Computed values

AlGa$_{3}$O$_{8}$Zn$_{2}$ in R-3m (+3% (0001) biaxial strain) was studied in r2SCAN, where its volume equals 10.5 Å³/atom.

SrAuSn2Si in I4mm was studied in HSE12s, where its volume equals 24.6 Å³/atom.

Within GFN1-xTB (tight binding), Al$_{2}$Ga$_{2}$P$_{3}$Sb in R3m is found to have a volume of 23.0 Å³/atom.

Within HSE06, In$_{3}$NbV$_{2}$ in C2/m is found to have a volume of 17.9 Å³/atom.

BrHIY in P6$_{3}$mc was studied in LDA, where its volume equals 22.6 Å³/atom.

MgO$_{4}$Sc$_{2}$ in R3m was studied in rigid-ion Morse (force field), where its volume equals 12.5 Å³/atom.

HfPd$_{5}$ in Cmmm was studied in HSE06, where its volume equals 15.6 Å³/atom.

Within PBEsol, LaPdAgGa2 in I-4m2 is found to have a volume of 19.8 Å³/atom.

Within PBEsol, Al$_{2}$NP in P3m1 (+0.8% (11-20) biaxial strain) is found to have a volume of 15.1 Å³/atom.

Ba$_{8}$Ge$_{3}$O$_{16}$Si in Pm was studied in SevenNet-0 (machine-learned potential), where its volume equals 17.5 Å³/atom.

Experiment gives AlO4P (P3121) a volume of 12.89 Å³/atom (diffraction). Within PBEsol, cristobalite-type AlO$_{4}$P in I-4 is found to have a volume of 15.6 Å³/atom.

Within HSE06, HMgPRa in P3m1 (-0.5% (0001) biaxial strain) is found to have a volume of 22.5 Å³/atom.

As$_{3}$In$_{4}$Sb in Pm-3m was studied in GFN1-xTB (tight binding), where its volume equals 20.9 Å³/atom.

Ta$_{5}$W in P2/m was studied in r2SCAN, where its volume equals 17.6 Å³/atom.

Within PET-OMat-S (machine-learned potential), GeO$_{4}$Si in Cc (+1.6% (001) biaxial strain) is found to have a volume of 16.7 Å³/atom.

CrMn$_{2}$Sn in F-43m was studied in PET-OMat-S (machine-learned potential), where its volume equals 14.4 Å³/atom.

VAu4 in I4/mmm (-3% biaxial strain in the (001) plane) was studied in HSE03, where its volume equals 16.4 Å³/atom.

C$_{2}$Co$_{4}$CuFeSc$_{2}$ in I4/mmm (at p = 2 GPa) was studied in PBEsol, where its volume equals 10.8 Å³/atom.

Within SG4, GaIn$_{2}$ in C2/m is found to have a volume of 22.8 Å³/atom.

Ga$_{2}$Te$_{3}$ in I4$_{1}$md was studied in PET-OMAD-S (machine-learned potential), where its volume equals 34.6 Å³/atom.

Al$_{3}$As$_{2}$N in I-4m2 (at p = 16 GPa) was studied in r2SCAN, where its volume equals 15.6 Å³/atom.

Experimentally, CaO3Sn (Pm-3m) has a volume of 10.97 Å³/atom (diffraction). Within HSE06, cubic CaO$_{3}$Sn is found to have a volume of 13.0 Å³/atom.

In the lab, PbSe (Fm-3m) shows a volume of 28.45 Å³/atom (120 K, diffraction). Within vdW-DF2, B1 PbSe is found to have a volume of 32.9 Å³/atom.

Measurements on unstrained Na3Sb (P63/mmc) find a volume of 29.48 Å³/atom (diffraction). Within PET-MAD-S 1.6 (machine-learned potential), cubic Na$_{3}$Sb (+1.5% (001) biaxial strain) is found to have a volume of 25.9 Å³/atom.

Sn$_{2}$YZn in P4/nmm (+1% (001) biaxial strain) was studied in r2SCAN, where its volume equals 23.5 Å³/atom.

Within HSE06, CdHg$_{2}$S$_{4}$Zn in Cm (uniaxial strain ε = -0.5% along [100]) is found to have a volume of 24.2 Å³/atom.

Within PBEsol, CSn$_{5}$ in P3m1 is found to have a volume of 28.2 Å³/atom.

InSbSn in P3m1 was studied in r2SCAN-L, where its volume equals 29.7 Å³/atom.

Within MACE-MPA-0 (machine-learned potential), CdCuMgSe$_{4}$Zn in I-4 is found to have a volume of 25.8 Å³/atom.

Within OFR2, Sr3CaO4 in Pm-3m is found to have a volume of 16.2 Å³/atom.

Experimentally, unstrained P3N5 (Imm2) has a volume of 9.25 Å³/atom (diffraction). Within PET-MAD-S 1.6 (machine-learned potential), γ-P3N5 in Imm2 (-3% uniaxial strain along [100]) is found to have a volume of 9.2 Å³/atom.

Within r2SCAN, FRb$_{3}$Te in Pm-3m is found to have a volume of 33.7 Å³/atom.